Simulation summary

Compound & Symmetry & Case & Functional & Remark & Result & lab value \\
\hline
GdPt3Ge & P4mm & - & HISS & - & elastic stiffness c13 95.02 GPa; elastic stiffness c33 224.2 GPa; elastic stiffness c44 46.74 GPa; highest spin moment of any atom 7.087 μB; ν_H 0.307; v_L (polycrystal) 3.888 km s⁻¹ & - \\
GaAl6Sb4As3 & R3m & - & PBEsol0 & - & theoretical E_g^dir 1.572 eV & - \\
NiTiO3 (nickel titanium trioxide) & R3 & - & SevenNet-0 (machine-learned potential) & - & V/N 10.5 Å³/atom & NiTiO3 (R-3): volume = 10.08 Å³/atom (diffraction) \\
Cd2Zr3O8 & C2/m & (010) in-plane biaxial strain of +1.5%, no out-of-plane cell relaxation & r²SCAN & doubtful & directional harmonic mean hole mass ⟨1/m_h*⟩⁻¹ 1.902 m_0 & - \\
RbBeSb & P63/mmc & - & r²SCAN & - & directional harmonic mean hole mass ⟨1/m_h*⟩⁻¹ 0.280 m_0; G_Hill 24.09 GPa; polycrystalline Young's modulus (Hill) 57.93 GPa; elastic stiffness c11 90.79 GPa; elastic stiffness c12 21.70 GPa & - \\
Au2CdGeTe4 & Amm2 & - & HSE06 & - & D(E) averaged from about 0.2 eV below to about 0.2 eV above E_F 0.279 states/eV per atom & - \\
Ca2LuSbO6 & C2/m & - & HSE06+BSE & - & optical reflectivity at a wavelength of 589 nm 10.57 %; refractive index at 589 nm 1.963 & - \\
K5AuAs2 & R-3m & - & PBEsol & - & enthalpy of formation -0.41 eV/atom & - \\